formula & symmetry & case & observed & method & remark & result \\
\hline
TiTaNb2Ir8 & R3m & - & - & PET-OMat-S (machine-learned potential) & without LO-TO splitting & maximum zone-center phonon frequency (no LO-TO splitting) 277 1/cm \\
CuAl & Pm-3m & - & CuAl (η, C2/m): density = 5.31 g/cm³ & PBEsol & - & density ρ 5.791 g/cm^3; ⟨d_NN⟩ 2.564 Å; lattice parameter a 2.961 Å; average of the 8 shortest interatomic distances from the Cu site 2.564 Å \\
rock-salt InN & Fm-3m & - & InN (P63mc): volume = 15.39 Å³/atom (diffraction) & LDA & - & mean atomic volume 12.4 Å^3/atom \\
PtCoNi6 & P4/mmm & - & - & PBEsol & - & formation enthalpy -0.02 eV/atom \\
Cd5ZnS5Se & P2 & -1.5% axial strain in the [001] direction & - & PBEsol & - & harmonic mean of the directional hole effective masses 0.282 m_e; total energy per atom referenced to zero strain 0.653 meV/atom; stress along the uniaxial loading direction (positive for tension) -0.517 GPa \\
Na3Hg & Fm-3m & at 6 GPa & - & PBEsol & - & mean atomic volume 21.4 Å^3/atom \\
CsCl-type MgPd & Pm-3m & - & - & r²SCAN & - & DOS within ~0.2 eV of E_F 0.412 states/eV per atom \\
CsCl-type TiRu & - & - & - & optB88-vdW & - & stiffness matrix element C44 83.57 GPa; ν_H 0.293; longitudinal acoustic velocity (polycrystalline average) 6.524 km s⁻¹; v_t (polycrystal) 3.531 km s⁻¹; Debye characteristic temperature from elastic data 479.5 K \\